First-principles data

[PBE+D3(BJ)] (010)-oriented AlGa2As3 surface (Imm2, #44), film 12.1 angstroms in thickness: ionisation energy = 5.05 eV
[r2SCAN+D4] gallium(II) sulfide (R-3m, #166), free-standing 2D crystal, 3-layer slab: ionisation energy = 5.98 eV; vs observed: GaS (P63/mmc): ionisation energy = 6.5 eV
[PBE+D3(BJ)] CNH6F (R3m), sheet, 3 layers (remark: doubtful): ionisation energy = 7.80 eV
[PBE+D3(BJ)] Zr3S4Se2 (C2/m, #12), free-standing 2D crystal, 2-layer slab: ionisation energy = 5.92 eV
[GGA-PBE] alpha-germanium monosulfide, free-standing 2D crystal, 4-layer slab: ionisation energy = 4.73 eV; vs observed: GeS (orthorhombic layered, Pnma): ionisation energy = 5.74 eV (XPS)
[PBE+D3(BJ)] Hg6Si2O7, Zn incorporated on the Hg sublattice (Zn(Hg)) (site 2 of 2) in a sheet, x_Zn = 8.33%: ionisation energy = 5.52 eV
[PBE+D4] (11-20)-oriented LuAP surface (R3c, #161), film 5.2 angstroms in thickness: ionisation energy = 5.96 eV
[PBE+U+D3(BJ)] (110)-oriented Cu4OS surface (P-43m, #215), film 6.4 angstroms in thickness: ionisation energy = 5.12 eV